First-principles data

Formula	Symmetry	Case	Theory	Remark	Result	measured
AlSb	F-43m	(110) surface, 19.8 Å film	r2SCAN meta-GGA	-	calculated direct band gap 1.556 eV	bulk AlSb (zincblende, F-43m): smallest direct gap 2.3 eV (295 K, critical point E0, electroreflectance)
In4YGaAl6N12	P1	neutral nitrogen monovacancy (site 2 of 12), 24 atoms per supercell, pure elements as reference	r2SCAN+D3(BJ)	-	E_form 4.32 eV	-
ordered CdS0.6Se0.4(11-20) surface	R3m	4.3-Å-thick slab	MS2	-	VBM depth below vacuum 6.06 eV	-
hexagonal diamond elemental silicon	P63/mmc	-	DFT (PBE)	-	mean atomic volume 20.5 A^3/atom	Si (Fd-3m): volume 20.02 Å³/atom (298 K, diffraction)
dimanganese phosphide(10-10) surface	P-62m	20.8-Å-thick slab	r2SCAN meta-GGA	-	net magnetic moment μ 1.75 Bohr magnetons per atom	-
NiCuAl2	P2/m	silicon-on-aluminum substitution (next to 6 Al, 2 Cu and 4 Ni), 1 in every 16 substituted	r2SCAN meta-GGA	doubtful: it includes the strain energy of another functional's geometry	ΔE_sub 0.30 eV	-
CoRh3Ag2Cu2	P1	-	MACE-MPA-0 (machine-learned potential)	-	mean atomic volume 14.3 A^3/atom	-
Pt3PdSi4	Pm	antimony-on-silicon substitution (site 3 of 4), 1 in every 16 substituted	DFT (PBE)	-	electronic density of states near the Fermi level (within about 0.4 eV) 0.274 states/eV per atom	-
Li2TaNbO6	Amm2	-	DFT (PBEsol)	-	mean atomic volume 13.9 A^3/atom	-
ordered GaP0.5Sb0.5(11-20) surface	R3m	6.1-Å-thick slab	DFT (PBE)	doubtful: it includes the strain energy of another functional's geometry	specific surface energy 0.48 J/m²	-
TiSSe	-	sheet	DFT (PBE)	doubtful	WF 5.36 eV	-
MnTiS2Br2	Pmm2	sheet, 1L	DFT-LDA	-	calculated energy band gap 0.00 eV	-
SnCdSSe	R3m	sheet, 4 layers	rev-vdW-DF2	doubtful	VBM depth below vacuum 4.45 eV	-
TeCrO6	Pm	sheet, 2 layers	HSE06 hybrid DFT	doubtful	calculated direct band gap 1.899 eV	-
Fe4Co	C2/m	-	DFT (PBEsol)	doubtful	minimum interatomic distance 2.401 Å	-
Ru2B3	P63/mmc	neutral boron monovacancy (3-fold site), supercell of 40 atoms	DFT (PBE)	-	electronic density of states near the Fermi level (within about 0.4 eV) 0.250 states/eV per atom	-